C6H8N2O2S in P21/c | rVV10 | volume 10 Å³/atom [observed: volume 9.71 Å³/atom (150 K, diffraction)]